First-principles data

We ran PBEsol on chromium(III) sulfide in R-3, no. 148 and found that its volume is 15.7 Å³ per atom.
When GeSc2Se2Te2 in P1 is calculated with PET-OMAD-S (machine-learned potential), the volume is 25.5 Å³ per atom.
When Ge1 O6 Si2 in C222, no. 21 (+3% uniaxial strain along [010]) is calculated with rigid-ion Morse (force field), the volume is 15.0 Å³ per atom.
We ran r2SCAN on InBPSb in R3m and found that its volume is 21.9 Å³ per atom.
When Pt2 S6 Sn1 in P-31m, no. 162 (+1% biaxial strain in the (0001) plane) is calculated with PBE+D3(BJ), the volume is 20.3 Å³ per atom.
When In2TeS in Fmmm (+1% biaxial strain in the (010) plane) is calculated with SevenNet-l3i5 (machine-learned potential), the volume is 31.0 Å³ per atom.
When TiSnSi2O8 in P3 (at 4.5 GPa) is calculated with LDA, the volume is 16.1 Å³ per atom.
We ran PBEsol on zinc indium telluride in I-4, no. 82 and found that its volume is 32.8 Å³ per atom.
When As1 O4 P1 in Pnma, no. 62 (-2% biaxial strain in the (100) plane) is calculated with PET-MAD-S 1.6+D3(BJ) (machine-learned potential), the volume is 12.2 Å³ per atom. As measured, unstrained As1 O4 P1 (Pnma) has a volume of 12.71 Å³/atom (diffraction).
We ran LDA on Ge1 O8 Si3 in C2, no. 5 and found that its volume is 13.7 Å³ per atom.
We ran PBE on Pb2AlTaO6 in P4/mmm (at 8 GPa) and found that its volume is 12.1 Å³ per atom.
When Al4 P3 Sb1 in P-43m, no. 215 is calculated with PBEsol, the volume is 22.4 Å³ per atom.